Computed values

Q: What does HSE06@PBE give for CdSn3O4 (P4mm)?
A: The calculated band gap is 0.8 eV.

Q: What does GW (G₀W₀@PBE) give for ordered BiTe0.5Se0.5 (P3m1) (remark: doubtful: the step to a band edge, which was taken from another method's bands, may not hold here)?
A: The calculated band gap is 0.4 eV.

Q: What does PBE0@PBE give for ordered Ga0.5Al0.5P0.875As0.125 (P3m1)?
A: The calculated band gap is 2.5 eV.

Task: estimate the GGA-PBE result for Mo2CrN3 (P-3m1) (at 1.5 gigapascals).
Answer: calculated band gap 0.0 eV

Task: estimate the HSE06@PBE result for ordered Hf0.75Zr0.25O2 (P-42m) ((001) biaxial strain, ε∥ = +2.4%, ε⊥ = 0).
Answer: calculated band gap 6.0 eV

Q: What does GGA-PBEsol give for LuBiAl2O6 (Fm-3m)?
A: The calculated band gap is 2.4 eV.

Task: estimate the GW (G₀W₀@LDA) result for cubic barium zirconate (lattice parameters set to SrZrO3 values).
Answer: calculated band gap 4.9 eV
Experimentally, unstrained BaZrO3 (cubic perovskite, Pm-3m) has a band gap of 5.3 eV.

Q: What does WC give for T2-Ta5B2Si (I4/mcm)?
A: The calculated band gap is 0.0 eV.

Q: What does GLLB-SC give for Ga5P2As2Sb (Cm)?
A: The calculated band gap is 1.1 eV.

Task: estimate the PBE0@PBE result for IrSb3 (Im-3) (-1.6% uniaxial strain along [111]) (remark: doubtful: the smearing may have much effect on the result).
Answer: calculated band gap 1.1 eV

Q: What does HSE give for rutile iron(II) fluoride (+3.38% shear deformation between [110] and [001]) (remark: doubtful: the step to a band edge, which was taken from another method's bands, may not hold here)?
A: The calculated band gap is 3.6 eV.

Task: estimate the PW91 result for Ni3AgCuIn (P-6m2) (at 2.5 gigapascals).
Answer: calculated band gap 0.0 eV

Q: What does HSE06@PBE give for anatase-type zirconia (I4_1/amd)?
A: The calculated band gap is 5.9 eV.
Experiment gives ZrO2 (phase not stated) a band gap of 5.8 eV.

Q: What does r²SCAN give for Ni3SnPbS2 (R-3m)?
A: The calculated band gap is 0.0 eV.

Q: What does PBE+U give for TaSbO5 (Pm)?
A: The calculated band gap is 1.2 eV.

Q: What does GGA-PBE give for Ti2MoAl5 (Pmm2)?
A: The calculated band gap is 0.0 eV.

Q: What does PBEsol+SOC give for a 2D sheet of tungsten sulfoselenide (WSeS) (uniaxial ε = +2.25% along the shortest lattice translation)?
A: The calculated band gap is 1.2 eV.

Q: What does GGA-PBE give for Sr2AgGaO4 (P4/mmm)?
A: The calculated band gap is 1.4 eV.

Task: estimate the HSE06+D3(BJ) result for Ga3P2As (P3m1) (lattice parameters set to In3P2As values).
Answer: calculated band gap 0.3 eV

Task: estimate the PBE0@PBE result for HfSnO4 (P-4m2).
Answer: calculated band gap 3.9 eV

Task: estimate the r²SCAN result for Ta2CSi (Pmc2_1).
Answer: calculated band gap 0.0 eV

Task: estimate the GW (G₀W₀@PBE) result for LaScO3 (P3m1).
Answer: calculated band gap 5.3 eV
Experiment gives LaScO3 (Pnma) a band gap of 6.0 eV (onset of optical conductivity).

Task: estimate the GGA-PBEsol result for CrSBr (Pmmn) (spins alternating (110) planes).
Answer: calculated band gap 0.9 eV
In the lab, CrSBr (Pmmn) shows an optical gap of 1.37 eV (20 K, exciton resonance from polarised reflectance).

Q: What does GGA-PBE give for Mn2ZrWO8 (Amm2) (remark: doubtful: the gap is so narrow that the bands may be crossed or inverted)?
A: The calculated band gap is 0.1 eV.